r2SCAN+U and HSE06 gives tetragonal NbZrCrO6 (space group P42nm, tetragonal) a high-frequency dielectric constant ε∞ of 5.04, an ionic contribution to the dielectric constant of 27.0, a RI of 2.24, a birefringence Δn of 0.135, an electronic zero-frequency reflectivity R(0) of 0.147 and a clamped-ion polarisability of 14.2 Å³ per formula unit.

HSE06 hybrid DFT predicts that ZnFeF5·2H2O (space group Imma) has a high-frequency dielectric constant ε∞ of 2.28, a RI of 1.51, a birefringence Δn of 0.030, an electronic zero-frequency reflectivity R(0) of 0.041 and a clamped-ion polarisability of 9.30 Å³ per formula unit.

HSE06 hybrid DFT predicts that triclinic SrFeC2O6 (space group P-1, triclinic) has a high-frequency dielectric constant ε∞ of 2.79, a RI of 1.67, a birefringence Δn of 0.195, an electronic zero-frequency reflectivity R(0) of 0.063 and a clamped-ion polarisability of 10.6 Å³ per formula unit.

r2SCAN meta-GGA predicts that BaNdGaO4 (space group P212121) has a high-frequency dielectric constant ε∞ of 4.06, an ionic contribution to the dielectric constant of 14.3, a RI of 2.02, a birefringence Δn of 0.018, an electronic zero-frequency reflectivity R(0) of 0.113 and a clamped-ion polarisability of 12.5 Å³ per formula unit.

Measurements on Al3Na4Si3O12Cl (P-43n) find a refractive index of 1.4837 (sodalite, at 589 nm). HSE06 hybrid DFT predicts that cubic Al3Na4Si3O12Cl (space group P-43n, cubic) has a high-frequency dielectric constant ε∞ of 2.16, a RI of 1.47, a birefringence Δn of 0.000, an electronic zero-frequency reflectivity R(0) of 0.036 and a clamped-ion polarisability of 23.2 Å³ per formula unit.

r2SCAN and r2SCAN+rVV10 gives trigonal Ag2CaTe2 (space group P-3m1, trigonal) a high-frequency dielectric constant ε∞ of 8.07, an ionic contribution to the dielectric constant of 5.49, a RI of 2.84, a birefringence Δn of 0.110, an electronic zero-frequency reflectivity R(0) of 0.230 and a clamped-ion polarisability of 22.7 Å³ per formula unit.

HSE06 hybrid DFT gives triclinic Re2La3O9 (space group P-1, triclinic) a high-frequency dielectric constant ε∞ of 5.11, a RI of 2.26, a birefringence Δn of 0.120, an electronic zero-frequency reflectivity R(0) of 0.150 and a clamped-ion polarisability of 26.9 Å³ per formula unit.

r2SCAN and r2SCAN+rVV10 predicts that orthorhombic HfS3 (space group Cmcm, orthorhombic) has a high-frequency dielectric constant ε∞ of 6.60, an ionic contribution to the dielectric constant of 3.08, a RI of 2.57, a birefringence Δn of 0.537, an electronic zero-frequency reflectivity R(0) of 0.193 and a clamped-ion polarisability of 13.0 Å³ per formula unit.

Experimentally, P2Te2O9 (Cc) has a size of the birefringence of 0.1061 (at 1013.98 nm, from measured refractive indices). HSE06 hybrid DFT gives P2Te2O9 (space group Cc) a high-frequency dielectric constant ε∞ of 3.52, a RI of 1.88, a birefringence Δn of 0.103, an electronic zero-frequency reflectivity R(0) of 0.093 and a clamped-ion polarisability of 18.7 Å³ per formula unit.

Measurements on Y2Ti2O7 (Fd-3m) find a refractive index of 2.34 (quoted bulk value). HSE06 hybrid DFT predicts that pyrochlore Y2Ti2O7 (space group Fd-3m) has a high-frequency dielectric constant ε∞ of 4.86, a RI of 2.20, a birefringence Δn of 0.000, an electronic zero-frequency reflectivity R(0) of 0.141 and a clamped-ion polarisability of 17.3 Å³ per formula unit.

HSE06 hybrid DFT predicts that orthorhombic SnLi4S4 has a high-frequency dielectric constant ε∞ of 4.09, a RI of 2.02, a birefringence Δn of 0.133, an electronic zero-frequency reflectivity R(0) of 0.115 and a clamped-ion polarisability of 21.6 Å³ per formula unit.

r2SCAN and r2SCAN+rVV10 gives Bi2GeS4 (space group Pnma) a high-frequency dielectric constant ε∞ of 12.4, an ionic contribution to the dielectric constant of 42.2, a RI of 3.52, a birefringence Δn of 0.391, an electronic zero-frequency reflectivity R(0) of 0.310 and a clamped-ion polarisability of 32.5 Å³ per formula unit.

HSE06 hybrid DFT predicts that monoclinic Cu2KH3Se2O10 (space group C2/m, monoclinic) has a high-frequency dielectric constant ε∞ of 2.96, a RI of 1.72, a birefringence Δn of 0.072, an electronic zero-frequency reflectivity R(0) of 0.070 and a clamped-ion polarisability of 19.3 Å³ per formula unit.

HSE06 hybrid DFT gives orthorhombic CrK3O4 (space group Fmm2, orthorhombic) a high-frequency dielectric constant ε∞ of 2.73, a RI of 1.65, a birefringence Δn of 0.024, an electronic zero-frequency reflectivity R(0) of 0.060 and a clamped-ion polarisability of 12.0 Å³ per formula unit.

r2SCAN meta-GGA predicts that Li2ZnCl4 (space group Pnma) has a high-frequency dielectric constant ε∞ of 2.84, an ionic contribution to the dielectric constant of 5.38, a RI of 1.69, a birefringence Δn of 0.043, an electronic zero-frequency reflectivity R(0) of 0.065 and a clamped-ion polarisability of 13.0 Å³ per formula unit.

r2SCAN meta-GGA predicts that Na2PdSe2 (space group Cmc21) has a high-frequency dielectric constant ε∞ of 7.27, an ionic contribution to the dielectric constant of 5.20, a RI of 2.70, a birefringence Δn of 1.061, an electronic zero-frequency reflectivity R(0) of 0.211 and a clamped-ion polarisability of 18.2 Å³ per formula unit.